DFT results

Ta4W2CN5 [Pm], S substituting for N (site 5 of 5), 1 in 10 by PBEsol -> density of states within about 0.4 eV of the Fermi energy 0.318 states/eV per atom
Ba2ZrSnP2Cl2, two-dimensional (2D) nanosheet by HSE06 (remark: doubtful: it includes the strain energy of another functional's geometry) -> ΔE_mix vs. isostructural 2D BaSnPCl and 2D BaZrPCl -103.4 meV atom⁻¹
L10 MnGa(110) [P4/mmm], 11.5 Å film by PBE -> density of states within about 0.2 eV of the Fermi energy 0.655 states/eV per atom, spin polarization around the Fermi energy -18.71 %, largest atomic spin magnetic moment 3.268 μ_B
cubic Mg2Si, neutral O interstitial, 24-atom cell, Si-rich by SCAN -> defect formation enthalpy ΔHf -3.43 eV
monoclinic HfO2(001), 10.3 Å film by PBEsol -> theoretical band gap Eg 3.75 eV; vs observed: bulk HfO2 (monoclinic, P21/c): band gap 5.7 eV
CsLiCrO4 [F-43m], (110) surface, 14.5 Å film by PBE0 (remark: doubtful) -> theoretical lowest direct band-gap energy E_dir 4.362 eV
Pb2SeTe [R-3m], neutral antisite Te on the Se sublattice, 32-atom cell, from the pure elements by PBE -> defect formation enthalpy ΔHf 0.38 eV
Pt3In2(0001) [P63/mmc], 20.6 Å film by r2SCAN -> theoretical band gap Eg 0.00 eV; vs observed: bulk Pt3In2 (P63/mmc): band gap 0 eV (a metal, no gap)
SrAg2AlSb [I4mm], Sr-site Ba, 1 in 5 by LDA -> lattice parameter a 4.471 Å, cell parameter along the c axis 11.29 Å, average distance from the dopant site to its 16 nearest neighbors 3.531 Å, change in average atomic volume 1.218 %
ScNbO4 [C2/c] by r2SCAN -> cell volume per atom 11.0 Å³/atom
GaAl6P7 [Cm], neutral P vacancy (site 1 of 7), 42-atom cell by PBEsol (remark: doubtful) -> total spin moment per cell 0.497 μ_B, largest atomic spin magnetic moment 0.030 μ_B
AlCu [C2/m], (100) surface, 11.3 Å film by PBEsol (remark: doubtful) -> density of states within about 0.2 eV of the Fermi energy 0.361 states/eV per atom
CdHgZn2Cl8, two-dimensional (2D) nanosheet by r2SCAN (remark: doubtful: it includes the strain energy of another functional's geometry) -> formation enthalpy -1.15 eV/atom
NiAs-type PtSn [P63/mmc], (11-20) surface, 4.1 Å film by MACE-MPA-0 (machine-learned potential) -> surface energy σ 0.77 J/m^2
α-Sn [Fd-3m] by PBE -> density of states within about 0.4 eV of the Fermi energy 0.106 states/eV per atom, G_Hill 20.54 GPa, VRH-averaged elastic modulus E 51.74 GPa, c11 55.15 GPa, c12 26.24 GPa, c44 25.99 GPa; vs observed: C11 69 GPa (inelastic neutron scattering), C12 29.3 GPa (gray tin, 300 K), C44 36.2 GPa (semiconducting form); Sn (tetragonal, I41/amd): shear modulus 20.38 GPa (polycrystal); Sn (β, I41/amd): Young's modulus 50 GPa (298 K)
NiAs-type CrSb [P63/mmc], (10-10) surface, 3.5 Å film by LDA (remark: doubtful: it includes the strain energy of another functional's geometry) -> surface energy σ 1.26 J/m^2
CuAl2-type CrSb2, Sb-site Sn, 1 in 16 by PBE -> density of states within about 0.4 eV of the Fermi energy 0.694 states/eV per atom, spin polarization around the Fermi energy 21.33 %, total spin moment per cell 15.93 μ_B, largest atomic spin magnetic moment 2.218 μ_B
Co2PdNi(110) [Pmmm], 4.2 Å film by r2SCAN -> work function 4.96 eV
NiAl5(100) [C2/m], 20.0 Å film by PBEsol -> surface energy σ 0.88 J/m^2
KAg2PS4 [I-42m], Ag-site Mg, 25% Mg by PBEsol -> lattice parameter a 6.554 Å, cell parameter along the c axis 8.101 Å, average distance from the dopant site to its 4 nearest neighbors 2.479 Å, change in average atomic volume -0.622 %
ceria (CeO2), Ce-site La, 25% La by AM05 (remark: doubtful: the moment doesn't fit the electron count, so bands are partly filled on this k-mesh) -> theoretical width of the largest electronic gap close to EF 1.681 eV, theoretical E_LUMO − E_HOMO 0.000 eV; vs observed: undoped CeO2 (fluorite, Fm-3m): band gap 3.2 eV (single crystal, UV-visible absorption)
Ge3SiO8 [C2/m], Ge-site Bi (site 1 of 2), 1 in 9 by PBEsol -> substitution energy 4.71 eV
ScInAl2N4 [P2/m] by PBE (remark: doubtful) -> me* 0.56 m₀
cubic perovskite KNbO3 by PBEsol -> lattice parameter a 3.986 Å, ρ_calc 4.719 g/cc, mean nearest-neighbour (NN) spacing 2.158 Å, average bond length from Nb to its 6 closest atoms 1.993 Å; vs observed: a = 4.01 Å (perovskite), density 4.634 g/cm³ (cubic perovskite, calculated from crystal structure)